Computed values

Pm-3m TbMg(100) on Fm-3m Li2O(111) by r2SCAN+rVV10 -> shortest distance across 2.31 Å, interface dipole 2.47 eV
Pmn21 WTe2(001) on R-3m Sr2NBr(10-14) by r2SCAN+rVV10 with HSE06 band edges (remark: this method failed a lab check: a barrier's change between two metals on one substrate) -> electron barrier 2.30 eV, hole barrier 0.576 eV
Mo (110)/LiTaO3 (10−10) stack by r2SCAN+rVV10 with HSE06 band edges -> electron barrier 0.931 eV
As2Te3 (001) [C2/m]/SrTiO3 (100) [Pm-3m] junction, fit 2 by r2SCAN+rVV10 with HSE06 band edges -> valence offset (film less substrate) 2.62 eV, conduction offset (film less substrate) -0.0519 eV
Ba2ZnAs2 (010) [Ibam]/ZnSe (110) [F-43m] junction by r2SCAN+rVV10 with HSE06 band edges -> valence offset (film less substrate) 0.744 eV, conduction offset (film less substrate) -0.482 eV
MgI2 (0001) [P-3m1]/BaMoO4 (101) [I41/a] junction, fit 2 by r2SCAN+rVV10 with HSE06 band edges -> valence offset (film less substrate) 0.154 eV, conduction offset (film less substrate) -1.23 eV
AlInN2 (100) [Pmc21] [wurtzite (11-20)]/AlGaAs2 (112) [P-4m2] [zincblende (110)] junction by r2SCAN+rVV10 with HSE06 band edges -> valence offset (film less substrate) -0.925 eV, conduction offset (film less substrate) -0.160 eV
P-3m1 Pr2O3(01-11) on P21/c TaON(100) by r2SCAN+rVV10 with HSE06 band edges (remark: 4f levels left out) -> valence offset (film less substrate) -0.358 eV, conduction offset (film less substrate) 1.76 eV
NbAs2 (20-1) [C2/m]/Li2CN2 (100) [I4/mmm] stack by r2SCAN+rVV10 -> shortest distance across 2.18 Å, interface dipole 1.61 eV
ScS (100) [Fm-3m]/CoSi2 (110) [Fm-3m] stack by r2SCAN+rVV10 -> work of separation 1.92 J/m², shortest distance across 2.55 Å, contact potential -2.21 eV
I41/amd TiO2(112) on I4/mmm Ba4Sb2O(001) by r2SCAN+rVV10 with HSE06 band edges -> valence offset (film less substrate) -3.78 eV, conduction offset (film less substrate) -1.15 eV
ZnS (10-10) [P63mc] [4H polytype]/Au2O3 (100) [Fdd2] stack by r2SCAN+rVV10 -> work of separation 1.55 J/m², shortest distance across 1.92 Å, interface dipole -0.662 eV
Sn (110) [I41/amd]/Ga (111) [Cmce] stack by r2SCAN+rVV10 -> work of separation 1.30 J/m², shortest distance across 2.81 Å, contact potential 0.276 eV
Pnma Ni2Si(001) on R-3m YOF(0001), fit 2 by r2SCAN+rVV10 (remark: this method failed a lab check: work of separation) -> work of separation 0.540 J/m²
Hf2ZnN [Cmcm], (011) surface by r2SCAN meta-GGA -> work function 3.8 eV
monoclinic strontium aluminate by r2SCAN+rVV10 -> volume 14 Å³/atom; vs experiment: volume = 13.71 Å³/atom (diffraction)
hexagonal Cu3Sn [No. 194] by r2SCAN meta-GGA -> volume 14 Å³/atom; vs experiment: Cu3Sn (Cmcm): volume = 14.29 Å³/atom (293 K, diffraction)
Sc5C [R-3m] by r2SCAN meta-GGA -> energy of formation -0.3 eV/atom
Cd/GaAs (110) stack by r2SCAN with HSE06 band edges (remark: this method failed a lab check: a barrier's change between two contacts on one III–V crystal; this method failed a lab check: a barrier's change between two nitrides or other such compounds on Si or Ge) -> electron barrier 0.888 eV, hole barrier 0.338 eV; vs experiment: Cd on GaAs: Schottky barrier for electrons = 0.82 eV (film, 1e+16 carriers per cm³, MOCVD-grown GaAs, metal deposited in UHV, I-V)
rock-salt barium oxide(100) by HSE06, as a correction to r2SCAN -> ionisation energy by HSE06 3.70 eV, electron affinity by HSE06 0.38 eV; vs experiment: BaO (Fm-3m): ionisation energy = 5 eV (photoemission threshold), electron affinity = 1.3 eV
1L-SnS/1L-ZnPS3 by r2SCAN+rVV10 with HSE06 band edges -> electron barrier from the lower sheet into the upper 0.398 eV
Zn0.75Cd0.25S0.8125Te0.1875/Zn0.625Cd0.0625Mg0.3125S0.4375Se0.5625 heterojunction, pseudomorphic on GaAs(001) by HSE06 with spin–orbit coupling -> electron barrier from the first layer into the second 0.288 eV, hole barrier from the first layer into the second 0.465 eV, calculated first layer's gap 2.12 eV, calculated second layer's gap 2.87 eV
Tm (10-10) [P63/mmc]/BaTe (100) [Fm-3m] stack by r2SCAN+rVV10 -> shortest distance across 3.27 Å, interface dipole 0.920 eV
CsHgF3 (100) [Pm-3m]/GaSe (0001) [P63/mmc] junction by r2SCAN+rVV10 with HSE06 band edges -> valence offset (film less substrate) -0.760 eV, conduction offset (film less substrate) -0.223 eV
TiCoSb (110) [F-43m]/InP (110) [F-43m] stack by r2SCAN+rVV10 -> work of separation 2.39 J/m², shortest distance across 2.20 Å, interface dipole -0.181 eV
monoclinic Sc5MoN6 [No. 12] by r2SCAN meta-GGA -> largest atomic moment 1.17 μB, magnetisation 0.00 T, size of the spin polarisation at Fermi level 0.00 %, lead of parallel spins over the best other order -69 meV per magnetic atom
KTa0.25Sb0.75O3/KTaO3 on SrTiO3(001) by a dielectric-dependent hybrid with spin–orbit coupling (remark: this method failed a lab check: barrier for electrons) -> electron barrier from the first layer into the second 0.634 eV
α-alumina by r2SCAN meta-GGA -> energy of formation -3.3 eV/atom; vs experiment: formation enthalpy = -1675.7 kJ/mol (α)
Zn2PN3 (100) [Cmc21]/Si (110) [Fd-3m] stack by r2SCAN+rVV10 -> work of separation 2.07 J/m², shortest distance across 1.79 Å, interface dipole -1.22 eV
AlGaAs2 (100) [P-4m2] [zincblende (110)]/Sc2Se3 (001) [Fddd] stack by r2SCAN+rVV10 -> work of separation 1.24 J/m², shortest distance across 2.45 Å, interface dipole 0.470 eV
NbWNi6 [Pmm2] by r2SCAN meta-GGA -> shear modulus 96 GPa, Young's modulus 255 GPa
film of TaO2 (100) [P42/mnm] on LaBO3 (011) [Pnma] by r2SCAN+rVV10 with HSE06 band edges (remark: this method failed a lab check: a barrier's change between two metals on one substrate) -> electron barrier 5.31 eV, hole barrier 1.42 eV